When Rb2LiGdCl6 (Fm-3m) is calculated with PBE+U, the energy of formation is -2.48 eV/atom.
We ran PBEsol on SnGe (P63/mmc) and found that its energy of formation is 0.14 eV/atom.
When Zr$_{2}$Co$_{2}$PSb (R3m) (external pressure of 3 GPa) is calculated with PBE, the volume is 16.9 Å³/atom.
When ordered Ge$_{0.125}$Si$_{0.875}$ (Amm2) (+1% axial strain in the [001] direction) is calculated with CHGNet 0.3.0 (machine-learned potential), the energy relative to the unstrained cell is 0.384 meV/atom and the uniaxial stress, positive in tension is 0.610 GPa.
When NiSc$_{2}$SnO$_{6}$ (P$\bar{6}$m2) is calculated with PBEsol, the energy of formation is -2.31 eV/atom.
When SnReSe$_{4}$ (P2/m) is calculated with rev-vdW-DF2, the volume is 23.2 Å³/atom.
When KLaTi2O6 (Amm2) (-1% biaxial strain in the (001) plane) is calculated with PET-MAD-S 1.6 (machine-learned potential), the energy relative to the unstrained cell is 2.718 meV/atom and the mean in-plane stress, positive in tension is -3.725 GPa.
We ran PW91 on FeGa$_{2}$Te$_{4}$ (P$\bar{4}$2m) (biaxial ε$_{∥}$ = +2%, (001) plane) and found that its density of states within about 0.4 eV of the Fermi level is 0.380 states/eV per atom and its largest spin moment on one atom is 2.947 μB.
We ran PBE on SrBiFeMnO$_{6}$ (R3) (uniaxial strain ∥ [0001]: -4.5%, transverse dimensions constant) and found that its mean distance to the nearest neighbour is 2.032 Å, its shortest distance from Mn to its first shell of neighbours is 1.909 Å and its longest distance from Mn to its first shell of neighbours is 1.936 Å.
When cuprite Cu$_{2}$O (under biaxial strain of +3% in the (111) plane, other dimensions fixed) is calculated with PBE, the computed band gap is 0.35 eV. As measured, unstrained Cu2O (Pn-3m) has a band gap of 2.0 eV (bulk).
We ran TPSS on YAlGe (Cmcm) and found that its density of states within about 0.2 eV of the Fermi level is 0.258 states/eV per atom.
We ran PBEsol on Li$_{2}$RhInO$_{4}$ (P$\bar{3}$m1) and found that its volume is 12.5 Å³/atom.
When MgZrRuIn (P4mm) is calculated with PBEsol, the density of states within about 0.2 eV of the Fermi level is 0.516 states/eV per atom and the mean Fermi velocity is 4.156 10⁵ m/s.
We ran PBEsol on Ti$_{5}$Nb (Pmm2) (biaxial ε$_{∥}$ = -2%, (001) plane) and found that its density of states within about 0.2 eV of the Fermi level is 1.170 states/eV per atom, its energy relative to the unstrained cell is 11.51 meV/atom and its mean in-plane stress, positive in tension is -4.970 GPa.
When Gd5Ge2Si (Cmcm) is calculated with PBE+U, the energy of formation is -0.71 eV/atom.
When TiAsCl (P3m1) (+0.5% biaxial strain in the (0001) plane) is calculated with PBE+D3(BJ), the energy relative to the unstrained cell is 0.263 meV/atom and the mean in-plane stress, positive in tension is 0.610 GPa.
We ran PW91 on RbAgCl$_{2}$ (P$\bar{3}$m1) and found that its volume is 28.3 Å³/atom.
We ran MACE-MPA-0 (machine-learned potential) on TiOSe (F$\bar{4}$3m) (at the lattice parameters of ZrOSe) and found that its lowest optical phonon at the zone centre (negative if imaginary) is -130.9 cm⁻¹.
When Sn$_{2}$Si$_{3}$CGe$_{4}$ (R3m) is calculated with PET-OMAD-S (machine-learned potential), the bulk modulus is 70 GPa.
We ran TASK on NaGaTe2 (I4/mcm) (at 1 GPa) and found that its mean electron mass is 0.24 m_e.
We ran LDA+U on AgNbO3 (R3c) and found that its hole mass (harmonic mean over directions) is 1.682 m_e.
When PbBr$_{2}$ (Cmce) (biaxial ε$_{∥}$ = -0.5%, (001) plane) is calculated with LDA, the volume is 32.9 Å³/atom. Experimentally, unstrained PbBr2 (Pnma) has a volume of 30.34 Å³/atom (diffraction).
When spinel Ni$_{3}$O$_{4}$ is calculated with PET-OMAD-S (machine-learned potential), the shear modulus (Hill average) is 24.72 GPa, the Young's modulus (Hill average) is 71.48 GPa, the elastic constant C11 is 239.2 GPa, the elastic constant C12 is 211.8 GPa and the elastic constant C44 is 36.68 GPa.
When TaSnSe$_{4}$ (P$\bar{3}$m1) is calculated with LDA, the volume is 22.9 Å³/atom.
We ran PBEsol on alpha-W$_{2}$C (P$\bar{3}$m1) and found that its volume is 12.3 Å³/atom.
We ran LDA (VWN) on ordered Ta$_{0.5}$Nb$_{0.5}$Mo$_{2}$ (F$\bar{4}$3m) and found that its density of states within about 0.2 eV of the Fermi level is 1.176 states/eV per atom.
When KNaH$_{2}$Te$_{2}$ (Pm) is calculated with HSE06@PBE, the computed smallest direct gap is 2.907 eV.
We ran PBE on Nb$_{3}$VC$_{2}$ (P3m1) and found that its volume is 13.4 Å³/atom.
We ran PBE on zinc-blende AgBr (biaxial ε$_{∥}$ = +1%, (001) plane) (remark: without LO-TO splitting) and found that its top optical phonon is 97 cm-1. As measured, unstrained AgBr (Fm-3m) has a highest zone-centre phonon of 79 cm⁻¹ (290 K, far-infrared reflection).
We ran GFN1-xTB (tight binding) on AlInGa₆P₂As₆ (Cm) (under +2.25% shear between [100] and [010]) and found that its energy relative to the unstrained cell is 1.078 meV/atom and its shear stress is 0.686 GPa.
When ordered Hf$_{0.5}$Zr$_{0.5}$O$_{2}$ (P2$_{1}$) (biaxial ε$_{∥}$ = +2.4%, (010) plane) is calculated with PBEsol, the lattice constant a is 5.225 Å, the lattice constant b is 5.081 Å, the lattice constant c is 5.396 Å, the density is 7.846 g/cm³, the mean distance to the nearest neighbour is 2.072 Å and the shortest distance from O to its first shell of neighbours is 2.030 Å.
We ran PBEsol on monoclinic In$_{2}$Ge$_{2}$O$_{7}$ (+1% axial strain in the [010] direction) and found that its hole mass (harmonic mean over directions) is 1.256 m_e, its energy relative to the unstrained cell is 0.300 meV/atom and its uniaxial stress, positive in tension is 0.864 GPa.